At the r²SCAN level, BaLi₂Te₂ (space group P3̄m1, no. 164) shows an incompressibility of 28 GPa.

At the DD-RSH-CAM with spin-orbit coupling level, As₂Se₃ (space group C2/m, no. 12) shows a computed Eg^dir − Eg (DD-RSH-CAM) of 0.05 eV.

At the r2SCAN+rVV10 level, BiPb₁₅Se₁₆ (space group Im3̄m, no. 229) shows an average volume per atom of 28.9 A^3/atom.

At the band alignment in G0W0 (on r2SCAN's bands) level, the (0001) surface of 4H-SnSe2 (space group P63mc) shows a G0W0 ionization potential of 6.65 eV and a G0W0 electron affinity of the most stable surface of 5.75 eV. In the lab, SnSe2 (P-3m1) shows an electron affinity of 5.18 eV (n-type).

According to r2SCAN+rVV10, the (210) surface of CaRhIn (space group Pnma) has an electron work function of 3.68 eV.

According to r2SCAN+rVV10, CuCaSrGe₃ (space group Fmmm, no. 69) (remark: 64% if the elements aren't told apart) has a percentage of total facet area from the dominant form in the equilibrium morphology of 41 %.

At the r2SCANh level, DyFeO3 (space group Pnma) shows an average volume per atom of 11.1 A^3/atom. In experiments on it, the volume is 11.31 Å³/atom (293 K, diffraction).

At the r2SCAN+U level, a (1 0 0)-oriented surface of CrAsO₄ (space group I4₁md, no. 109) shows a VBM depth below vacuum of 7.09 eV.